Fe₃Pt in I4/mmm, #139 by DFT-PBEsol => lattice parameter along the a axis 3.659 Å, c-axis lattice parameter 14.84 Å, ρ 12.12 g/cm3, avg. NN distance rNN 2.586 Å, shortest interatomic distance d_min 2.584 Å [observed: a = 5.73, c = 6.34 Å (tetragonal)]
BaZn₂GeSi in I4mm, #107 by DFT-r2SCAN => lattice parameter along the a axis 4.520 Å, c-axis lattice parameter 10.28 Å
spinel HgCr₂O₄ by DFT-r2SCAN => lattice parameter along the a axis 8.709 Å [observed: a = 8.658 Å (powder)]
Heusler FeCo2Ge in Fm-3m, Cd substituting for Co, 1 in 16 by DFT-r2SCAN => lattice parameter along the a axis 5.763 Å, average distance from the impurity site to the 8 nearest atoms 2.605 Å, ΔV/V (per-atom volumes) 3.145 %